* AgInSe2 in R3m: PBEsol (remark: without LO-TO splitting) top optical phonon 218 cm-1; vs measured: AgInSe2 (I-42d): highest zone-centre phonon 219 cm⁻¹ (single crystal, polarised far-infrared reflectivity at room temperature)